First-principles data

With DFT-LDA, we obtain for a neutral vacancy on the Ge sublattice (V$_{Ge}$) in GeAl$_2$O$_4$ (space group #40) (42-atom cell) (remark: doubtful: the run may have ended in a false, metastable or unconverged electronic or spin state) a calculated largest gap near E$_F$ of 4.078 eV and a calculated electronic gap between occupied and empty levels of 0.000 eV.

With HSE06 hybrid DFT, we obtain for Sb substituting for Si (site 2 of 2) in Ti4Pt4GeSi3 (space group I-42m) (1 in 6) a calculated largest gap near E$_F$ of 1.523 eV and a calculated electronic gap between occupied and empty levels of 0.000 eV.

With DFT (PBEsol), we obtain for URhAl (space group #189) an a-axis length of 6.710 Å and a unit-cell parameter c of 4.135 Å. In experiments on it, a = 6.981, c = 4.006 Å (diffraction).

With r2SCAN meta-GGA, we obtain for a neutral S vacancy in Cs4SSe (space group R-3m) (24-atom cell) a mean outward relaxation of the nearest neighbours around the defect of 0.171 Å and a maximum host-atom displacement of 0.186 Å.

Calculations on Cu substituting for Cr in Cr (space group Im-3m) (1 in 32) with r2SCAN+rVV10 yield a substitution energy E$_{sub}$ of 1.31 eV.

Calculations on a (110) slab of TiIr$_4$Al$_5$ (space group #123) (6.2 Å film) with DFT (PBEsol) yield a near-Fermi-level density of states (DOS, window half-width ≈ 0.2 eV) of 0.670 states/eV per atom.

Calculations on Ge$_6$Si$_3$C (space group #8) with MVS yield a near-Fermi-level density of states (DOS, window half-width ≈ 0.4 eV) of 0.040 states/eV per atom.

Calculations on Mg3ZnGa4 (space group Immm) with DFT (PBEsol) yield a min. optical phonon freq. at Γ (imag. as negative) of 35.67 1/cm.

With HSE06 hybrid DFT, we obtain for LuTaO$_4$ (space group #12) a calculated largest gap near E$_F$ of 5.494 eV and a calculated electronic gap between occupied and empty levels of 5.494 eV.

Calculations on Ca$_4$AgAu$_3$Pb$_8$ (space group #121) with DFT-LDA (remark: doubtful: it includes the strain energy of another functional's geometry) yield a ΔE$_{mix}$ vs. P4/nmm CaAgPb$_2$ and P4/nmm CaAuPb$_2$ of -1.352 meV/atom.

With HSE06 hybrid DFT, we obtain for a (010) slab of La$_6$GeTe$_3$S$_2$ (space group #12) (12.9 Å film) a near-Fermi-level density of states (DOS, window half-width ≈ 0.2 eV) of 0.446 states/eV per atom.

Calculations on Zr2Co3Ni3 (space group Pmmm) with DFT (PBEsol) yield a mean atomic volume of 12.5 Å³/atom.

With rVV10, we obtain for Ni at a substitutional site (Ni$_{Si}$) in Si-III (1 in 64) (remark: doubtful: it includes the strain energy of another functional's geometry) a substitution energy E$_{sub}$ of 0.54 eV.

Calculations on a (10-10) slab of LaAuS$_2$ (space group #166) (7.7 Å film) with N12-SX yield an EA of 3.83 eV.

Calculations on a neutral Zn interstitial in Zn6S5Se (space group C222) (24-atom cell, from the pure elements) with HSE06 hybrid DFT yield an E$_f$ of 3.62 eV.

Calculations on Tl2CSe3 (space group C2/c) with r2SCAN meta-GGA yield a mean atomic volume of 28.1 Å³/atom.